{"formula": "ScGaO3", "sg": "R3", "case": "Sn substituting for Sc (site 1 of 2), 1 in 8", "xc": "DD-RSH-CAM", "calculated maximum bandgap in the neighbourhood of the Fermi energy [eV]": 3.637, "calculated gap between the highest occupied and lowest unoccupied levels [eV]": 2.227, "net magnetic moment of the simulation cell (spin only) [μB]": 1, "largest on-site spin moment [μB]": 0.185}
{"formula": "InGaPSb", "sg": "I2_12_12_1", "case": "neutral indium-on-phosphorus antisite (In_P), 32-atom supercell, referenced to the pure elements", "xc": "DFT-LDA", "remark": "doubtful: it includes the strain energy of another functional's geometry", "E_f [eV]": 1.50}
{"formula": "CdSnSiO5", "sg": "C2/c", "case": "neutral cadmium vacancy defect (v_Cd), 48-atom supercell, referenced to the pure elements", "xc": "HSE06 hybrid DFT", "E_f [eV]": 6.04}
{"formula": "InGaAs2", "sg": "P-4m2", "case": "(100) surface plane, d_slab = 10.4 Å", "measured": "bulk Ga0.5In0.5As (alloy, F-43m): band gap 0.81 eV", "xc": "HSE06 hybrid DFT", "calculated Eg^dir [eV]": 1.328}
{"formula": "KCd2F5", "sg": "Immm", "case": "(100) surface plane, d_slab = 3.5 Å", "xc": "HSE06 hybrid DFT", "calculated Eg^dir [eV]": 5.538}
{"formula": "Hf3Ti2S2Se8", "sg": "C2/m", "case": "neutral sulfur-on-selenium antisite (S_Se) (site 3 of 4), 45-atom simulation cell", "xc": "r2SCANh", "calculated maximum bandgap in the neighbourhood of the Fermi energy [eV]": 0.761, "calculated gap between the highest occupied and lowest unoccupied levels [eV]": 0.761}
{"formula": "Cu6BiPS8", "sg": "F-43m", "xc": "PET-OMat-S (machine-learned potential)", "polycrystalline shear wave velocity [km s⁻¹]": 1.974, "ΘD (elastic) [K]": 247.7}
{"formula": "Se", "sg": "P2_12_12_1", "case": "neutral vacancy (v_Se) (site 2 of 4), 32-atom supercell, referenced to the pure elements", "xc": "r2SCAN-L", "remark": "doubtful: it includes the strain energy of another functional's geometry", "E_f [eV]": 0.07}
{"formula": "YbFe4Ge2", "sg": "P4_2/mnm", "case": "(001) surface plane, d_slab = 9.4 Å", "xc": "BEEF-vdW", "work function Φ [eV]": 4.32}
{"formula": "Ag5Al3", "sg": "P-4m2", "case": "Ga substituting for Al (next to 8 Ag and 4 Al), 1 in 12", "xc": "r2SCAN-L", "density of states within about 0.4 eV of the Fermi energy [states/eV per atom]": 0.284}
{"formula": "CsNaZnS2", "sg": "C2/c", "case": "(001) surface plane, d_slab = 8.2 Å", "xc": "r2SCAN meta-GGA", "E_vac − E_CBM [eV]": 1.94}
{"formula": "chalcopyrite CdGeAs2", "case": "nitrogen incorporated on the arsenic sublattice (N_As), 1 of 16 replaced", "measured": "undoped CdGeAs2 (I-42d): band gap 0.57 eV", "xc": "PBE0", "calculated maximum bandgap in the neighbourhood of the Fermi energy [eV]": 0.957, "calculated gap between the highest occupied and lowest unoccupied levels [eV]": 0.957}